compound & space group & system & method & remark & result & lab value \\
\hline
In$_2$GeSiO$_7$ & Cm, No. 8 & -1.5% uniaxial strain along [100] & GGA-PBEsol & - & mean electron mass 0.30 m_e & - \\
Pb$_2$TiRuO$_6$ & I4/m, No. 87 & +1.6% uniaxial strain along [001] & GGA-PBEsol & - & volume 12.1 Å³/atom & - \\
La2NiZnSb4 & P-4m2 & - & GGA-PBE & - & lattice constant a 4.375 Å; lattice constant c 10.56 Å; density 7.299 g/cm³; mean distance to the nearest neighbour 2.942 Å & - \\
Nd$_2$Fe$_4$Cu$_2$P$_5$ & I4/mmm, No. 139 & - & GGA-PBE & - & volume 14.8 Å³/atom & - \\
W$_3$MoSi$_8$ & Immm, No. 71 & - & GGA-PBEsol & - & density of states within about 0.4 eV of the Fermi level 0.123 states/eV per atom & - \\
cubic LaAlO3 & Pm-3m & -2.25% biaxial strain in the (001) plane & GGA-PBEsol & - & volume 10.4 Å³/atom & unstrained LaAlO3 (Pm-3m): volume = 11.08 Å³/atom (diffraction) \\
Ag2NiSn & Fm-3m & - & GGA-PBEsol & - & volume 16.3 Å³/atom & - \\
ScTaO$_4$ & Cmmm, No. 65 & - & GGA-PBEsol & doubtful & mean electron mass 0.83 m_e & - \\
MnCoNi$_2$ & Pmmm, No. 47 & +1% biaxial strain in the (010) plane & GGA-PBEsol & - & volume 10.8 Å³/atom & - \\
TiSi & P6$_3$/mmc, No. 194 & - & GGA-PBEsol & - & volume 20.0 Å³/atom & - \\
HfNbSe$_4$ & P2/m, No. 10 & - & r2SCAN+D3(BJ) & - & shortest distance from Se to its first shell of neighbours 2.610 Å; longest distance from Se to its first shell of neighbours 2.649 Å & - \\
GeSb$_2$SeTe$_3$ & - & sheet & PBE0@PBE & - & calculated smallest direct gap 1.537 eV & - \\
LaPdGa6 & P4/mmm & -3.6% biaxial strain in the (110) plane & GGA-PBE & - & volume 19.1 Å³/atom & - \\
MgZn$_2$Se$_3$ & P3m1, No. 156 & - & SevenNet-l3i5 (machine-learned potential) & - & lowest optical phonon at the zone centre (negative if imaginary) 25.39 cm⁻¹ & - \\
MnFeCoNi & Pmm2 & -0.8% uniaxial strain along [100] & MEAM (force field) & - & energy relative to the unstrained cell 0.427 meV/atom; uniaxial stress, positive in tension -1.507 GPa & - \\
CdZn$_9$ & Amm2, No. 38 & at 5 GPa & GGA-PBEsol & - & volume 13.9 Å³/atom & - \\
Bi$_3$AlN$_4$ & P-43m, No. 215 & - & GGA-PBE & without LO-TO splitting & top optical phonon 530 cm-1 & - \\
β-Nb$_2$N & P-31m, No. 162 & -1.2% biaxial strain in the (0001) plane & GGA-PBE & doubtful: the k-mesh, or the interpolation on it, may be too coarse & density of states within about 0.2 eV of the Fermi level 0.371 states/eV per atom & - \\
hexagonal YPdAl & - & -2% biaxial strain in the (11-20) plane & GGA-PBE & - & volume 19.8 Å³/atom & - \\
Lu$_2$GaAlS$_5$O & Cm, No. 8 & - & MACE-MPA-0 (machine-learned potential) & - & volume 19.9 Å³/atom & - \\
HfZrSe$_4$ & - & sheet & GGA-PBE & - & electron affinity 5.06 eV & - \\
zinc blende SiSn & - & - & GFN1-xTB (tight binding) & - & volume 27.5 Å³/atom & - \\
Zr$_5$C$_2$N$_3$ & R-3m, No. 166 & - & PET-OMat-S (machine-learned potential) & - & volume 12.5 Å³/atom & - \\
Cs$_2$FBr & P4/mmm, No. 123 & - & revPBE & doubtful & hole mass (harmonic mean over directions) 1.603 m_e & - \\
TaGe & P6$_3$/mmc, No. 194 & - & PET-MAD-S 1.6 (machine-learned potential) & - & energy of formation 0.35 eV/atom & - \\
CoZnO$_2$ & Cm, No. 8 & -3% biaxial strain in the (001) plane & rigid-ion Morse (force field) & - & volume 11.5 Å³/atom & - \\
GeSnS$_2$Se$_2$ & - & sheet, -1.2% uniaxial strain along a shortest lattice vector & GLLB-SC & - & calculated band gap 0.80 eV & - \\
MgI$_2$ & - & sheet & SevenNet-l3i5 (machine-learned potential) & - & mean in-plane Young's modulus of the sheet 23.29 N/m & - \\
LiAlPtSn & F-43m, No. 216 & on the lattice of LiMgPtSn & PBEsol+SOC & - & density of states within about 0.2 eV of the Fermi level 0.255 states/eV per atom; mean Fermi velocity 6.723 10⁵ m/s & - \\
Al$_2$AsSb & R3m, No. 160 & +0.5% biaxial strain in the (0001) plane & HSE06@PBE & - & calculated band gap 1.05 eV & - \\
SrPbNb$_2$O$_6$ & P4/mmm, No. 123 & - & SevenNet-l3i5 (machine-learned potential) & - & lowest optical phonon at the zone centre (negative if imaginary) 34.46 cm⁻¹ & - \\
AgCu3O2 & R-3m & - & GGA-PBEsol & without LO-TO splitting & top optical phonon 626 cm-1 & - \\